Within AM05, ferroelectric orthorhombic HfO$_{2}$ is found to have a harmonic mean of the directional hole effective masses of 1.917 m_e.
Within Stillinger-Weber (force field), ordered ZnS$_{0.5}$Se$_{0.5}$ (P6$_{3}$mc, hexagonal) ((0001) biaxial strain, ε = +2%) (remark: without LO-TO splitting) is found to have a highest-frequency Γ mode without LO–TO splitting of 435 cm-1.
Co$_{3}$Ni$_{2}$Si$_{10}$ (C2/m, monoclinic) was studied in MACE-MPA-0 (machine-learned potential), where its polycrystalline shear modulus in the Voigt-Reuss-Hill approximation equals 67.95 GPa, its Hill-averaged Young's modulus equals 182.2 GPa, its VRH Poisson's ratio equals 0.341, its v$_{L}$ (polycrystal) equals 7.608 km s⁻¹, its transverse acoustic velocity v$_{T}$ in polycrystalline form equals 3.740 km s⁻¹ and its θ$_{D}$^el equals 530.3 K.
In$_{4}$Ga$_{2}$P$_{3}$As$_{3}$ (Cm, monoclinic) ((001) biaxial strain, ε = -0.5%) was studied in PBE, where its average volume per atom equals 26.0 Å³/atom.
rock-salt BaTe (Fm-3m) (+1.2% uniaxial strain along [001]) was studied in LDA, where its average volume per atom equals 41.0 Å³/atom. Experimentally, unstrained BaTe (Fm-3m) has a volume of 42.62 Å³/atom (diffraction).
Mg$_{3}$SeTe$_{2}$ (Imm2, orthorhombic) (uniaxial strain ε = -1.5% along [100]) was studied in HSE06+D3(BJ), where its calculated energy band gap equals 2.93 eV.
Mn2PF (R-3m) (on the lattice of Ni2PF) was studied in PBEsol, where its net spin moment equals 1.32 μB/atom.
Within PBE+D3(BJ), Sn$_{3}$S$_{2}$Se$_{4}$ (C2/m, monoclinic) ((100) biaxial strain, ε = +0.5%) is found to have a distance from Sn to its farthest first-shell neighbor of 2.728 Å and a (100) out-of-plane strain of -0.509 %.
Within PBE+D3(BJ), WNbSe$_{2}$Te$_{2}$ (P3m1, trigonal) is found to have a near-Fermi-level density of states (DOS, window half-width ≈ 0.2 eV) of 0.585 states/eV per atom.
Within SevenNet-0 (machine-learned potential), WC-type MoP ((0001) biaxial strain, ε = -2%) is found to have an average volume per atom of 14.3 Å³/atom. Measurements on unstrained MoP (P-6m2) find a volume of 14.35 Å³/atom (diffraction).
Within PBEsol+SOC, YGa3 (Pm-3m) is found to have a near-Fermi-level density of states (DOS, window half-width ≈ 0.2 eV) of 0.410 states/eV per atom.
Ti$_{3}$VO$_{6}$ (Pm, monoclinic) (uniaxial strain ε = +2% along [010]) was studied in PBE, where its net spin moment equals 0.02 μB/atom.
NiO$_{2}$ (R$\bar{3}$m, rhombohedral) was studied in LDA, where its average volume per atom equals 10.1 Å³/atom.
Within PBE, HfNbC2 (Pmmm) is found to have a calculated density of 10.35 g cm⁻³ and a mean nearest-neighbor separation of 2.275 Å.
WMo$_{3}$S$_{3}$Se$_{5}$ (P3m1, trigonal) ((0001) biaxial strain, ε = -3.6%) was studied in PBE+D3(BJ), where its (0001) out-of-plane strain equals 1.426 %.
ordered SnS$_{1.5}$Se$_{0.5}$ (P3m1, trigonal) was studied in HSE06@PBE, where its calculated energy band gap equals 1.46 eV.
Within PBE+U, Cs2Cu3VF12 (C2/m) is found to have an average volume per atom of 16.9 Å³/atom.
Within PBE, TiSi$_{2}$O$_{6}$ (C222, orthorhombic) (P2-ordered, unlike-pair fraction 33%) is found to have a calculated energy band gap of 3.63 eV.
Fe$_{2}$CoPdNi$_{4}$ (C2/m, monoclinic) (uniaxial strain ε = -0.75% along [010]) was studied in MACE-MPA-0 (machine-learned potential), where its average volume per atom equals 11.9 Å³/atom.
Au3Ag3Sn2 (Pm) (+4.5% shear strain between [001] and [010]) was studied in PET-OMat-S (machine-learned potential), where its energy difference ΔE with respect to the unstrained lattice equals 0.658 meV atom⁻¹ and its shear stress equals 0.329 GPa.
Al$_{8}$C$_{3}$Si$_{3}$ (C2/m, monoclinic) was studied in SevenNet-0 (machine-learned potential) (remark: doubtful: it relaxed to a cell whose proportions differ from the given one's by over 8%), where its ΔE$_{f}$ equals 0.10 eV atom⁻¹.
cubic SnO$_{2}$ (Pa$\bar{3}$, cubic) (P = 8 GPa) was studied in PBEsol+D3 (remark: doubtful), where its harmonic mean of the directional hole effective masses equals 2.381 m_e.
CrVO4-type PVO$_{4}$ (Cmcm, orthorhombic) (-3.6% strain along [100], no Poisson relaxation) was studied in r2SCAN (remark: not the ground state), where its net spin moment equals 0.33 μB/atom.
HgZnSSe (P3m1, trigonal) was studied in PBE0, where its calculated energy band gap equals 1.36 eV.